Computed values

DFT-r2SCAN run on rock-salt SnP (Fm-3m), Sb substituting for Sn, 1 in 16 finished: length of lattice vector a = 5.556 Å, average distance from the impurity site to the 6 nearest atoms = 2.783 Å, atomic volume change ΔΩ/Ω0 = 0.281 %
DFT-r2SCAN run on ordered Zr0.5Ti0.5O2(100) surface (Pmma), 9.7 Å film finished: ⟨dNN⟩ = 1.941 Å, geometric slab thickness excluding atomic radii = 8.679 Å, shortest interatomic distance = 1.786 Å
r2SCAN+D3(BJ) run on BrClH6Li8O6 (Pm) (remark: doubtful: it includes the strain energy of another functional's geometry) finished: formation energy = -1.7 eV per atom
LDA (VWN) run on PdPt3(111) surface (Pm-3m), 4.6 Å film finished: electronic DOS in a window of about ±0.2 eV centered on the Fermi energy = 2.221 states/eV per atom
DFT-PBE run on zincite (OZn), (10-10) surface plane, 5.7 Å film finished: surface energy γ = 0.8 J m⁻²
DFT-r2SCAN run on AlInSe4Tl2(100) surface (I-42m), 8.0 Å film finished: surface energy γ = 0.2 J m⁻²
DFT-r2SCAN run on FeNiTe2(11-20) surface (P-3m1), 7.8 Å film (remark: doubtful) finished: electronic DOS in a window of about ±0.2 eV centered on the Fermi energy = 0.800 states/eV per atom
DFT-HSE06 run on Al2GaIn3Se6, two-dimensional structure (remark: doubtful) finished: ionization potential = 6.6 eV
DFT-PBEsol run on α-PbF2 (Pnma), (010) surface, 5.8 Å film finished: theoretical Eg^dir = 4.362 eV [experiment: bulk PbF2 (Fm-3m): band gap 5.84 eV (298 K, reflectance)]
DFT-PBEsol run on Ag (Fm-3m), (001) surface, 8.1 Å film finished: ⟨dNN⟩ = 2.841 Å, geometric slab thickness excluding atomic radii = 6.020 Å, shortest interatomic distance = 2.841 Å
DFT-r2SCAN run on L12 Ni3Fe (Pm-3m), (111) surface, 8.1 Å film finished: electronic DOS in a window of about ±0.2 eV centered on the Fermi energy = 0.541 states/eV per atom, maximum atom-resolved spin moment = 3.188 μ_B
r2SCAN+rVV10+SOC run on Bi2Sb2SeTe5 (Cm) (remark: doubtful: it includes the strain energy of another functional's geometry) finished: formation energy = -0.2 eV per atom